{"compound": "InGaAl2N4", "space_group": "Cm", "method": "PBEsol", "cell length a [Å]": 11.90, "cell length b [Å]": 3.223, "c [Å]": 5.604, "theoretical density [g cm⁻³]": 5.144, "mean nearest-neighbour distance [Å]": 1.929, "cell angle beta (conventional cell) [degrees]": 117.8}
{"compound": "PtPdSi2", "space_group": "Pmn21", "method": "PBEsol", "cell length a [Å]": 3.538, "cell length b [Å]": 5.561, "c [Å]": 6.007, "theoretical density [g cm⁻³]": 10.05, "mean nearest-neighbour distance [Å]": 2.428, "shortest Si nearest-neighbour distance [Å]": 2.420}
{"compound": "MnPO4 (manganic phosphate)", "space_group": "Cmcm", "system": "+2% (001) biaxial strain", "method": "PBE", "cell length a [Å]": 5.394, "cell length b [Å]": 7.960, "c [Å]": 6.422, "theoretical density [g cm⁻³]": 3.611, "mean nearest-neighbour distance [Å]": 1.609, "shortest P nearest-neighbour distance [Å]": 1.543, "expt.": "unstrained MnPO4 (purpurite, Pnma): density 3.4 g/cm³"}
{"compound": "PdNi2", "space_group": "P63/mmc", "method": "PBEsol", "cell length a [Å]": 4.129, "c [Å]": 4.937, "theoretical density [g cm⁻³]": 10.20, "mean nearest-neighbour distance [Å]": 2.412, "shortest Pd nearest-neighbour distance [Å]": 2.384, "first-shell Pd bond distance (max.) [Å]": 2.684}
{"compound": "LiAuI4", "space_group": "P21/c", "system": "+0.5% (001) biaxial strain", "method": "PBE+D3(BJ)", "cell length a [Å]": 7.092, "cell length b [Å]": 4.284, "c [Å]": 14.25, "theoretical density [g cm⁻³]": 6.133, "mean nearest-neighbour distance [Å]": 2.717, "shortest Au nearest-neighbour distance [Å]": 2.666, "expt.": "LiAuI4 (P21/c): a = 7.1, b = 4.339 Å (diffraction, on the paper's own axes)"}
{"compound": "TiNbSi2", "space_group": "Immm", "system": "-0.5% (001) biaxial strain", "method": "PBEsol", "cell length a [Å]": 3.519, "cell length b [Å]": 4.452, "c [Å]": 7.544, "theoretical density [g cm⁻³]": 5.534, "mean nearest-neighbour distance [Å]": 2.568, "shortest Si nearest-neighbour distance [Å]": 2.556}
{"compound": "Pb2TiSnO6", "space_group": "P4/mmm", "system": "at 15 GPa", "method": "PBEsol", "cell length a [Å]": 3.913, "c [Å]": 7.784, "theoretical density [g cm⁻³]": 9.434, "mean nearest-neighbour distance [Å]": 2.084, "shortest Ti nearest-neighbour distance [Å]": 1.878, "first-shell Ti bond distance (max.) [Å]": 1.956}
{"compound": "Ca2V2O7 (calcium pyrovanadate)", "space_group": "P-1", "method": "PBE+U", "cell length a [Å]": 6.762, "cell length b [Å]": 7.087, "c [Å]": 7.151, "expt.": "a = 6.668, b = 6.923, c = 7.018 Å (powder XRD, on the paper's own axes)"}
{"compound": "PbCdSSe", "space_group": "P-6m2", "method": "PBE+D3(BJ)", "cell length a [Å]": 4.759, "c [Å]": 13.20, "theoretical density [g cm⁻³]": 5.526, "mean nearest-neighbour distance [Å]": 2.670, "shortest S nearest-neighbour distance [Å]": 2.585, "first-shell S bond distance (max.) [Å]": 2.748}
{"compound": "GaN (gallium(III) nitride)", "method": "PBEsol", "cell length a [Å]": 3.182, "c [Å]": 5.184, "theoretical density [g cm⁻³]": 6.120, "mean nearest-neighbour distance [Å]": 1.945, "shortest Ga nearest-neighbour distance [Å]": 1.945, "first-shell Ga bond distance (max.) [Å]": 1.952, "expt.": "a = 3.189, c = 5.186 Å (wurtzite, 298 K), density 6.15 g/cm³ (298 K)"}
{"compound": "BaZrTe6", "space_group": "Amm2", "system": "+1.5% (001) biaxial strain", "method": "PBE+D3(BJ)", "cell length a [Å]": 4.376, "cell length b [Å]": 4.390, "c [Å]": 25.89, "theoretical density [g cm⁻³]": 6.637, "mean nearest-neighbour distance [Å]": 3.116, "shortest Zr nearest-neighbour distance [Å]": 2.927}
{"compound": "GaP (gallium(III) phosphide)", "space_group": "R-3m", "method": "PBEsol", "cell length a [Å]": 3.832, "c [Å]": 19.07, "theoretical density [g cm⁻³]": 4.136, "mean nearest-neighbour distance [Å]": 2.287, "expt.": "GaP (cubic, F-43m): density 4.138 g/cm³ (300 K)"}
{"compound": "YbSi", "space_group": "Cmcm", "method": "r2SCAN", "cell length a [Å]": 4.492, "cell length b [Å]": 10.54, "c [Å]": 3.869, "theoretical density [g cm⁻³]": 7.294, "mean nearest-neighbour distance [Å]": 2.738, "shortest Si nearest-neighbour distance [Å]": 2.425, "expt.": "a = 4.19, c = 3.77 Å (on the paper's own axes), density 8.169 g/cm³ (X-ray)"}
{"compound": "HfTaSe4", "system": "atomically thin sheet, uniaxial strain εyy = +2%, y in-plane and ⊥ shortest lattice vector", "method": "PBE", "cell length a [Å]": 3.605, "cell length b [Å]": 6.417, "mean nearest-neighbour distance [Å]": 2.636, "thickness d from the bottommost to the topmost atom [Å]": 3.230, "shortest Ta nearest-neighbour distance [Å]": 2.628, "first-shell Ta bond distance (max.) [Å]": 2.631}
{"compound": "PIrO3", "space_group": "P4mm", "system": "under 5 GPa pressure", "method": "PBEsol", "cell length a [Å]": 3.882, "c [Å]": 3.853, "theoretical density [g cm⁻³]": 7.755, "mean nearest-neighbour distance [Å]": 1.979, "average distance from the Ir site to its first coordination shell [Å]": 1.906}
{"compound": "ordered Ga0.5Al0.5As0.5P0.5", "space_group": "Cm", "system": "-1.5% [100] uniaxial strain", "method": "r2SCAN", "cell length a [Å]": 6.719, "cell length b [Å]": 11.87, "c [Å]": 6.809, "theoretical density [g cm⁻³]": 3.929, "mean nearest-neighbour distance [Å]": 2.379, "shortest Ga nearest-neighbour distance [Å]": 2.348}